Calculated properties

Task: estimate the PET-OMat-S (machine-learned potential) result for InGa4Al3SbAs7 (space group Pm).
Answer: formation energy -0.32 eV/atom

Q: What does PET-OMat-S (machine-learned potential) give for SrAl4 (space group I4/mmm)?
A: The formation energy is -0.23 eV/atom.

Task: estimate the GGA-PBE result for Pb2GeSi3C6 (space group P31m).
Answer: formation energy 0.58 eV/atom

Task: estimate the GGA-PBEsol result for CsSeO4 (space group I41/amd).
Answer: formation energy -0.88 eV/atom

Q: What does GGA-PBE give for PdNi7Ge4Si4 (space group Pm)?
A: The formation energy is -0.40 eV/atom.

Task: estimate the MACE-MPA-0+D3(BJ) (machine-learned potential) result for Au2WS4 (space group P-42m).
Answer: formation energy -0.23 eV/atom

Q: What does DFT-LDA give for BaCaZnN2 (space group Cmcm)?
A: The formation energy is -0.77 eV/atom.

Task: estimate the vdW-DF2 result for Ba2CaPbNb4O12 (space group I4/mmm) (remark: doubtful: it includes the strain energy of another functional's geometry).
Answer: formation energy -2.93 eV/atom

Task: estimate the GGA-PBE result for Hf2SnGeO8 (space group Immm).
Answer: formation energy -2.55 eV/atom

Q: What does PW91 give for CoIrPt4Ni2Si8 (space group Cm) (remark: doubtful: it includes the strain energy of another functional's geometry)?
A: The formation energy is -0.59 eV/atom.

Task: estimate the PET-OMAD-S (machine-learned potential) result for a two-dimensional structure of ordered SiAs0.5P0.5.
Answer: formation energy -0.09 eV/atom

Q: What does PET-OMat-S (machine-learned potential) give for ScIn2Ga3Al6P12 (space group P1)?
A: The formation energy is -0.51 eV/atom.

Task: estimate the GGA-PBEsol result for NbWO4 (space group P-42_1m).
Answer: formation energy -2.30 eV/atom

Q: What does PBE+D3(BJ) give for Al8AsP3Sb4 (space group R3m) (remark: doubtful: it includes the strain energy of another functional's geometry)?
A: The formation energy is -0.24 eV/atom.

Q: What does RPBE give for Pt4NiPd3Si8 (space group Pm)?
A: The formation energy is -0.54 eV/atom.

Task: estimate the rev-vdW-DF2 result for ordered Si1.5Ge1.5N4 (space group Cc) (remark: doubtful: it includes the strain energy of another functional's geometry).
Answer: formation energy -0.69 eV/atom

Q: What does PET-OMAD-S (machine-learned potential) give for InGaAl2As2Sb2 (space group Fmm2)?
A: The formation energy is -0.20 eV/atom.

Task: estimate the GGA-PBE result for M'-yttrium orthotantalate (space group P2/c) (remark: doubtful: it includes the strain energy of another functional's geometry).
Answer: formation energy -3.25 eV/atom
Experiment gives it a formation enthalpy of -2067 kJ/mol (M' monoclinic, powder, 298 K, oxide melt solution calorimetry with literature oxide enthalpies).

Q: What does PET-OMat-S (machine-learned potential) give for Hf2Ga (space group I4/mcm)?
A: The formation energy is -0.39 eV/atom.

Q: What does r²SCAN give for YNiAl (space group P-62m)?
A: The formation energy is -0.61 eV/atom.

Task: estimate the WC result for CaPbZrTiO6 (space group Pm).
Answer: formation energy -2.85 eV/atom

Task: estimate the MACE-MPA-0 (machine-learned potential) result for TaZrNb2W2 (space group Pmma).
Answer: formation energy 0.03 eV/atom

Task: estimate the MACE-MPA-0 (machine-learned potential) result for SnGe2Si3N8 (space group Pm).
Answer: formation energy -0.50 eV/atom

Q: What does r²SCAN+D3(BJ) give for Zn5S4Te (space group I-4m2) (remark: doubtful: it includes the strain energy of another functional's geometry)?
A: The formation energy is -0.88 eV/atom.